| formula | space group | case | theory | remark | result | experimental value |
|---|---|---|---|---|---|---|
| Sn2SSeTe2 | P3m1 | -2% biaxial strain in the (0001) plane | r2SCAN+D3(BJ) | - | lattice strain perpendicular to the (0001) planes 2.394 % | - |
| Ba2Au2Sn | Immm | +3% biaxial strain in the (100) plane, other dimensions held | mBEEF | - | theoretical VBM–CBM gap 0.00 eV | - |
| alpha-cristobalite SiO2 | P4_12_12 | +3% axial strain in the [001] direction | GGA-PBEsol | without LO-TO splitting | maximum zone-center phonon frequency (no LO-TO splitting) 1192 cm^-1 | unstrained SiO2 (P41212): highest zone-centre phonon 1196 cm⁻¹ (powder, infrared spectroscopy) |
| NiLi3 | P4/mmm | - | WC+SOC | - | D(E) averaged from about 0.2 eV below to about 0.2 eV above EF 0.620 states/eV per atom; mean Fermi speed 4.597 10⁵ m/s | - |
| MnPtCu2 | I4/mmm | uniaxial ε_[110] = +4.5%, ε⊥ = 0 | r²SCAN | without LO-TO splitting | maximum zone-center phonon frequency (no LO-TO splitting) 219 cm^-1 | - |
| In4AsSb3 | P3m1 | - | SevenNet-0 (machine-learned potential) | - | lowest ω_opt(Γ) (< 0 if imaginary) 27.37 cm^-1 | - |
| TaW5 | P-1 | - | GGA-PBEsol | - | D(E) averaged from about 0.4 eV below to about 0.4 eV above EF 0.392 states/eV per atom | - |
| SrZn2GaSi | I4mm | - | HSE | - | D(E) averaged from about 0.2 eV below to about 0.2 eV above EF 0.201 states/eV per atom; arithmetic mean of the Voigt and Reuss shear moduli 52.49 GPa; E_VRH 122.8 GPa; stiffness matrix element C11 122.2 GPa; stiffness matrix element C12 28.97 GPa; stiffness matrix element C13 29.56 GPa | - |
| TeO2 | P2_12_12_1 | - | r²SCAN | without LO-TO splitting | maximum zone-center phonon frequency (no LO-TO splitting) 812 cm^-1 | TeO2 (alpha-TeO2 tetragonal, P41212): highest zone-centre phonon 784 cm⁻¹ (single crystal, polarized Raman) |
| cassiterite (SnO2) | - | +1.2% biaxial strain parallel to (110) | HSE | - | theoretical minimum vertical band gap 2.603 eV | SnO2 (P42/mnm): band gap 3.5 eV (n-type electrode) |
| Sn3Ge | P-4m2 | - | HSE | - | volume per atom 31.9 Å3/atom | - |
| Cu2Zn4GeSi | P-6m2 | - | HSE | - | enthalpy of formation 0.16 eV per atom | - |